triclinic LiCaAgC$_4$ (#1) | r²SCAN, under hydrostatic pressure | bulk modulus from hydrostatic compression: 27 GPa
tetragonal NaCuFe$_2$Se$_4$ (#82) | r²SCAN+rVV10 | E$_{form}$: -0.50 eV per atom
orthorhombic Cs$_2$IrO$_3$ (#71) | r²SCAN | cell volume per atom: 21.8 Å3/atom
orthorhombic LaNpF$_6$ (#38) | r²SCAN | E$_{form}$: -4.32 eV per atom
high-pressure delta-divanadium pentoxide, element: H | r²SCAN+U | average H binding energy at interstitial sites: 1.05 eV per atom | relative volume change on filling with hydrogen: 2.5 % | number of H atoms inserted per formula unit: 1 | E$_{hull}$ of the H-filled phase (that phase excluded from the hull): 37 meV/atom | average binding energy of inserted H: 1.05 eV
trigonal Li$_7$Ir$_3$Ga$_2$ (#164) | r²SCAN | E$_{form}$: -0.29 eV per atom
tetragonal K$_2$PdF$_4$ (potassium tetrafluoropalladate(II)) (#123) | HSE | computed minimum direct band gap: 3.57 eV
orthorhombic CsCeCdSe$_3$ (#63) | r²SCAN | cell volume per atom: 34.1 Å3/atom [observed: volume 32.91 Å³/atom (153 K, diffraction)]
monoclinic TlAuI$_4$ (#15) | HSE | computed minimum direct band gap: 1.55 eV
orthorhombic LiNiCrO$_4$ (#74) | r²SCAN+U | density: 4.47 g/cm3 | formation energy with respect to competing phases: 70 meV/atom | DOS at E$_F$: 0.24 per eV per atom
triclinic SiHBr$_3$·H$_2$O (#1) | rVV10 | net magnetization: 0.00 μB/atom
cubic Rb$_3$NaO (#221) | HSE | computed band gap: 0.40 eV
Hg9O6Br2 (P-1) | r²SCAN+D4 | E$_{form}$: -0.35 eV per atom
monoclinic CsAs$_3$F$_{10}$ (#11) | r²SCAN | density: 3.53 g/cm3 | formation energy with respect to competing phases: 40 meV/atom | cohesive energy of the solid: 3.67 eV per atom
cubic La$_3$SnC (#221) | BEEF-vdW | cell volume per atom: 28.6 Å3/atom
antiperovskite MgCo3C (Pm-3m) | r²SCAN | shear elastic modulus: 107 GPa | modulus of elasticity: 269 GPa
NaN2 (P4/mmm) | r²SCAN | E$_{form}$: -0.14 eV per atom
Hf2CH (P3m1) | r²SCAN | shear elastic modulus: 118 GPa | modulus of elasticity: 291 GPa
monoclinic Li$_2$Mn$_2$Hg$_{13}$O$_3$ (#6) | r²SCAN | maximum local magnetic moment: 3.88 μ_B | net magnetization: 0.01 T | magnitude of the spin polarization at the Fermi level: 16 % | E(lowest non-FM order) − E(FM): -97 meV per magnetic atom
KAg3O2 (R-3m) | r²SCAN | cell volume per atom: 20.6 Å3/atom
NiVF4 (I-4m2) | r²SCAN+U | net magnetization: 0.00 μB/atom
Th3Re5Si5 (Amm2) | r²SCAN | density: 12.02 g/cm3 | formation energy with respect to competing phases: 51 meV/atom | cohesive energy of the solid: 6.56 eV per atom | DOS at E$_F$: 0.39 per eV per atom
trigonal Tl$_6$HgO$_4$ (#164) | HSE | computed band gap: 1.32 eV
hexagonal Ca$_6$Lu$_3$Ir (#194) | r²SCAN | E$_{form}$: -0.17 eV per atom